DFT results

Heusler InNi2Zr
functional: r2SCAN+rVV10
V/N: 15.2 Å³/atom

BeDyGe in P-6m2, no. 187
functional: DFT-r2SCAN
V/N: 17.8 Å³/atom

DyH2Rh in P4/mmm, no. 123
functional: DFT-r2SCAN
V/N: 11.4 Å³/atom

Ge8Mg16NP31Sn8 in P1, no. 1
functional: r2SCANh
V/N: 22.9 Å³/atom

AlFe4Ge in P3m1, no. 156
functional: r2SCAN+rVV10
V/N: 12.1 Å³/atom

AlNa3P2 in Ibam, no. 72
functional: DFT-HSE06
V/N: 22.4 Å³/atom
experiment: volume = 22.63 Å³/atom (diffraction)

GaS in Pnnm
functional: DFT-r2SCAN
V/N: 22.8 Å³/atom
experiment: GaS (P63/mmc): volume = 21.57 Å³/atom (diffraction)

LaS3Sb in Pna21, no. 33
functional: DFT-r2SCAN
V/N: 24.4 Å³/atom

Sm2Pt2O7 in Fd-3m
functional: DFT-r2SCAN
V/N: 12.6 Å³/atom

InS3Sc in I41/amd, no. 141
functional: r2SCAN+rVV10
V/N: 23.1 Å³/atom

As3SbTe6 in Cm, no. 8
functional: r2SCAN+rVV10
V/N: 30.4 Å³/atom

Au6BaMg12 in R-3m, no. 166
functional: DFT-r2SCAN
V/N: 22.4 Å³/atom

HfTaN in P-3m1
functional: DFT-r2SCAN
V/N: 14.3 Å³/atom

Mg15S8Se8Sn in Fmm2, no. 42
functional: r2SCANh
V/N: 24.9 Å³/atom

Sc6Rh7Al16 in Fm-3m
functional: r2SCAN+rVV10
V/N: 15.9 Å³/atom

CdMg3S4 in P-43m, no. 215
functional: DFT-r2SCAN
V/N: 23.2 Å³/atom

Zn17RhW18N36 in C2/m
functional: DFT-r2SCAN
V/N: 9.9 Å³/atom

AsZnZr2 in P21/m, no. 11
functional: DFT-r2SCAN
V/N: 18.6 Å³/atom

Ca2CuO3 in Immm, no. 71
functional: r2SCAN+rVV10
V/N: 12.3 Å³/atom
experiment: volume = 12.56 Å³/atom (diffraction)

skutterudite Sn3Ir2Te3 in R-3
functional: r2SCAN+rVV10
V/N: 25.7 Å³/atom

SbSiTe3 in R-3, no. 148
functional: DFT-r2SCAN
V/N: 34.1 Å³/atom

Ba3Ag4Cd4 in Immm
functional: DFT-r2SCAN
V/N: 28.1 Å³/atom

Au2CaPd3 in P6/mmm, no. 191
functional: DFT-r2SCAN
V/N: 18.9 Å³/atom

CdSnAsP in Cc
functional: r2SCAN+rVV10
V/N: 26.5 Å³/atom

MgPtSi in Pnma
functional: DFT-r2SCAN
V/N: 16.0 Å³/atom

Eu3Bi2S4F4 in I4/mmm
functional: r2SCAN+rVV10
V/N: 20.1 Å³/atom

PrRuSi in P4/nmm, no. 129
functional: DFT-r2SCAN
V/N: 20.9 Å³/atom
experiment: volume = 20.15 Å³/atom (diffraction)

Ac5GaTe4 in I4/m, no. 87
functional: DFT-r2SCAN
V/N: 37.8 Å³/atom

BiIn2Te in P-3m1, no. 164
functional: r2SCAN+rVV10
V/N: 37.2 Å³/atom

InNZr2 in P63/mmc, no. 194
functional: DFT-r2SCAN
V/N: 17.5 Å³/atom

Ag3PTe4 in Pmn21
functional: r2SCANh
V/N: 30.4 Å³/atom

GeInTe3 in R-3, no. 148
functional: DFT-r2SCAN
V/N: 33.5 Å³/atom